First-principles data

Task: estimate the DFT-PBE result for Ce2 Hg9 Li3 [No. 115].
Answer: heat of formation -0.32 eV/atom

Task: estimate the DFT-r2SCAN result for Th2AlH4 [I4/mcm].
Answer: mass per unit volume 8.66 g/cm3, E_compound − E_competing phases 39 meV atom⁻¹ and total density of states (TDOS) at EF 0.21 per eV per atom

Task: estimate the r2SCAN+U result for Cr1 O5 Y2 [No. 62].
Answer: mean atomic volume 13.1 Å3/atom

Q: What does DFT-r2SCAN give for Cs3(B12H12)Br [R-3m]?
A: The total magnetic moment per atom is 0.00 Bohr magnetons per atom.

Task: estimate the G0W0 with the Bethe-Salpeter equation (from r2SCAN) result for La2 Li1 O6 V1 [No. 148] (remark: estimated for the indirect exciton, with the direct one at 2.66 eV).
Answer: computed optical gap E_opt from G_0W_0 plus the Bethe-Salpeter equation 2.47 eV

Q: What does DFT-r2SCAN give for Be1 Eu2 Si3 [No. 191]?
A: The mean atomic volume is 20.1 Å3/atom.

Task: estimate the r2SCAN+rVV10 result for As2 Ca1 In2 [No. 166].
Answer: computed smallest valence-to-conduction band separation at the same k-point 0.29 eV

As measured, TlInSe2 (I4/mcm) has a refractive index of 2.99 (at 1150 nm, in the basal plane, Sellmeier fit to earlier ellipsometry data).
Task: estimate the r2SCAN, of the electrons alone, at long wavelengths result for tetragonal TlInSe2 [I4/mcm].
Answer: index of refraction 2.905 and double refraction 0.151

Measurements on NaFeO2 (phase not stated) find a density of 4.05 g/cm³.
Task: estimate the r2SCAN+U result for NaFeO2 [P41212].
Answer: mass per unit volume 3.31 g/cm3 and E_compound − E_competing phases 10 meV atom⁻¹

Task: estimate the DFT-PBE result for Ga1 V12 [No. 87].
Answer: total magnetic moment per atom 0.00 Bohr magnetons per atom

Task: estimate the DFT-r2SCAN result for Mg4NiSiH4 [P-42m].
Answer: total magnetic moment per atom 0.00 Bohr magnetons per atom

Task: estimate the DFT-r2SCAN result for Ba1 Bi1 F1 Mn1 [No. 129].
Answer: total magnetic moment per atom 0.00 Bohr magnetons per atom